Simulation summary

When hafnium titanium zirconium oxide (HfTiZr₂O₈) (space group Immm) is calculated with PET-OMAD-S (machine-learned potential), the mean atomic volume is 12.0 Å³/atom.
When titanium hafnium sulfide (TiHfS₄) (space group P3m1) is calculated with PET-OMAD-S+D3(BJ) (machine-learned potential), the elastic stiffness c44 is 12.76 GPa and the isotropic Poisson ratio (VRH) is 0.253.
When a 2D sheet of GeS₂ (isotropic in-plane strain of +0.8%) is calculated with SevenNet-l3i5 (machine-learned potential) (remark: without LO-TO splitting), the highest optical phonon frequency at Γ is 407 cm^-1.
When intermetallic Fe₃PtNi₈ (space group C2/m) is calculated with DFT (PBEsol), the lattice constant a is 8.685 Å, the length of lattice vector b is 5.018 Å, the c-axis length is 6.116 Å, the density ρ is 10.37 g cm⁻³, the average nearest-neighbor distance ⟨d_NN⟩ is 2.466 Å and the conventional unit cell angle β is 90.00 degrees.
When zirconium ruthenium nitride (ZrRuN₂) (space group R3̄m) (uniaxial strain ε = +1.5% along [112̄0]) is calculated with SevenNet-0+D3(BJ) (machine-learned potential), the lowest zone-centre optic mode frequency (negative when imaginary) is -167.0 cm^-1.
We ran DFT (PBE) on sodium silver sulfide (NaAg₃S₂) (space group Fd3̄m) (remark: doubtful: it includes the strain energy of another functional's geometry) and found that its formation energy is -0.39 eV per atom.
We ran DFT (PBEsol) on yttrium aluminum nitride (YAlN₂) (space group R3̄m) (remark: without LO-TO splitting) and found that its highest optical phonon frequency at Γ is 622 cm^-1.
When scandium cadmium carbide (ScCd₃C) (space group Pm3̄m) is calculated with PET-OMat-S (machine-learned potential), the lowest zone-centre optic mode frequency (negative when imaginary) is -84.26 cm^-1.
When 10H-ZnS (uniaxial strain ε = -1% along [11̄00]) is calculated with PET-MAD-S 1.6 (machine-learned potential), the mean atomic volume is 19.5 Å³/atom. Experiment gives unstrained ZnS (10-layer polytype, P63mc) a volume of 19.76 Å³/atom (diffraction).
When Ge₂SiN₄ (space group Cc) ((100) biaxial strain, ε = +1.5%) is calculated with HSE06@PBE, the computed E_gap is 3.90 eV.
When tin bromide (SnBr₄) (space group P2₁/c) (under +2.25% shear between [010] and [001]) is calculated with LAK, the computed E_gap is 3.22 eV.
We ran rigid-ion Morse (force field) on strontium tin oxide (SrSnO₃) (space group Imma) and found that its mean atomic volume is 13.4 Å³/atom. As measured, SrSnO3 (Pnma) has a volume of 13.13 Å³/atom (diffraction).